First-principles data

We ran HSE12s on MoPt2Si3 in Pmc21 and found that its electronic density of states near the Fermi level (within about 0.4 eV) is 0.157 states/eV per atom.

We ran r²SCAN+rVV10 on CuIn4Ir in P4/mmm and found that its electronic density of states near the Fermi level (within about 0.4 eV) is 0.409 states/eV per atom.

We ran GGA-PBEsol on a neutral Pb interstitial in Pb2Ti4O9F2 in C2/m (34-atom cell) and found that its theoretical largest energy gap near the Fermi level is 2.059 eV and its theoretical E_gap (HOMO-LUMO) is 0.000 eV. When undoped Pb2Ti4O9F2 (C2/m) is measured, the optical gap is 3.0 eV (at an unstated temperature, by diffuse reflectance spectroscopy).

We ran LDA on the (110) surface plane of N2ScZr in P4/mmm (6.8-Å-thick slab) and found that its vacuum work function is 2.7 eV.

When AsRhSr in P213 is calculated with r²SCAN, the electronic density of states near the Fermi level (within about 0.4 eV) is 0.307 states/eV per atom.

When the (110) surface plane of Cs2STe2Zn2 in C2/m (8.2-Å-thick slab) is calculated with r²SCAN, the E_vac − E_VBM is 4.0 eV.

We ran r²SCAN+SOC on the (010) surface plane of Au6La5Sr in Cmmm (7.9-Å-thick slab) (remark: doubtful: it includes the strain energy of another functional's geometry) and found that its surface energy per unit area is 0.8 J/m2.

We ran GGA-PBEsol on Pb substituting for In (site 1 of 2) in YScInN3 in C2 (1 in 6) (remark: doubtful) and found that its total spin magnetic moment of the cell is 0.468 μ_B and its maximum site-projected spin moment is 0.079 μ_B.

When the (010) surface of Ag2GeS3 in P21/c (9.7 Å film) is calculated with TM, the theoretical bandgap energy is 1.6 eV. Measurements on bulk Ag2GeS3 (Cmc21) find a band gap of 1.98 eV (optical absorption edge).

We ran r²SCAN on AgAl2Cu3Ga2Te8 in C2 (remark: doubtful) and found that its electron effective mass m* is 0.13 m0.

We ran r²SCAN on a neutral Au vacancy in Pt4AuCu in P4/mmm (24-atom cell) and found that its average displacement of first-nearest-neighbor atoms away from the defect site is -0.037 Å and its largest host-atom relaxation distance is 0.059 Å.

We ran LDA on a neutral Xe interstitial in LiZnCl3 in C2/m (30-atom cell, from the pure elements) (remark: doubtful: it includes the strain energy of another functional's geometry) and found that its E_form is 1.3 eV.